Calculated properties

DFT (r2SCAN) gives monoclinic Li3Be2I7 [#12] a volume of 33.9 Å³/atom. r²SCAN+rVV10 gives rhombohedral Ca2Si2Br [#166] a volume of 23.1 Å³/atom. DFT (r2SCAN) predicts that Heusler Ni2ZrGa has a volume of 13.9 Å³/atom. Measurements on Ni2ZrGa (Fm-3m) find a volume of 14.21 Å³/atom (diffraction). hybrid DFT (HSE06) gives orthorhombic CaLaO2I [#63] a volume of 23.4 Å³/atom. DFT (r2SCAN) gives scheelite-type NaTcO4 a volume of 13.7 Å³/atom. DFT (r2SCAN) predicts that rhombohedral Lu3In3GeF22 [#148] has a volume of 15.6 Å³/atom. DFT (r2SCAN) predicts that orthorhombic InVO4 has a volume of 13.6 Å³/atom. Experiment gives it a volume of 13.53 Å³/atom (diffraction). r²SCAN+rVV10 predicts that BaNiS2 [Cmcm] has a volume of 23.5 Å³/atom. As measured, BaNiS2 (P4/nmm) has a volume of 21.82 Å³/atom (diffraction). DFT (r2SCAN) gives tetragonal HfGeO4 [#88] a volume of 10.3 Å³/atom. As measured, it has a volume of 10.34 Å³/atom (diffraction). r²SCAN+rVV10 gives BeV2O6 [C2/c] a volume of 13.1 Å³/atom. DFT (r2SCAN) predicts that cubic ThPtBe [#198] has a volume of 19.9 Å³/atom. DFT (r2SCAN) gives benitoite-type KZnP3O9 a volume of 13.3 Å³/atom. HSE06+D3 gives SbSeBr [Pnma] a volume of 27.1 Å³/atom. DFT (r2SCAN) gives monoclinic LiBF4 [#4] a volume of 10.4 Å³/atom. Experimentally, LiBF4 (P3121) has a volume of 12.67 Å³/atom (200 K, diffraction). DFT (r2SCAN) predicts that ZrTaCN [R3m] has a volume of 11.8 Å³/atom. DFT-PBEsol predicts that Lu2Ir2B [Immm] has a volume of 16.9 Å³/atom. DFT (r2SCAN) predicts that tetragonal Cd2SnS4 [#121] has a volume of 26.8 Å³/atom. r²SCAN+rVV10 predicts that BiGaSe3 [Cm] has a volume of 28.2 Å³/atom. DFT (r2SCAN) gives tetragonal NaMg2PdPt2 [#123] a volume of 16.4 Å³/atom. r²SCAN+rVV10 predicts that orthorhombic K2PdS2 [#71] has a volume of 23.6 Å³/atom. r²SCAN+rVV10 predicts that monoclinic Si2H(OH) [#8] has a volume of 14.8 Å³/atom. r²SCAN+rVV10 gives orthorhombic Cs2Cu2TiTe4 [#21] a volume of 31.9 Å³/atom. r²SCAN+rVV10 predicts that tetragonal Ba2ScHO3 [#107] has a volume of 16.5 Å³/atom. r²SCAN+rVV10 predicts that monoclinic TaO2(CNO) [#12] has a volume of 14.6 Å³/atom. DFT (r2SCAN) gives cubic Cs2RbGaF6 [#225] a volume of 19.2 Å³/atom. DFT (r2SCAN) predicts that tetragonal CuTlInGa3 [#129] (NM calculation) has a volume of 20.8 Å³/atom. r²SCAN+rVV10 gives trigonal CaSiH [#164] a volume of 17.7 Å³/atom. DFT (r2SCAN) predicts that cubic Cs2S [#225] has a volume of 45.3 Å³/atom. In the lab, Cs2S (Pnma) shows a volume of 39.93 Å³/atom (diffraction). r²SCAN+rVV10 predicts that Rb2(IO3)(NO3) [Pc] has a volume of 16.8 Å³/atom. r²SCAN+rVV10 predicts that tetragonal K3Tl2Cl5 [#123] has a volume of 26.6 Å³/atom. DFT (r2SCAN) gives hexagonal CaZn2Al3 [#191] a volume of 18.7 Å³/atom. r²SCAN+D4 gives monoclinic CuNbOCl4 [#5] a volume of 20.3 Å³/atom.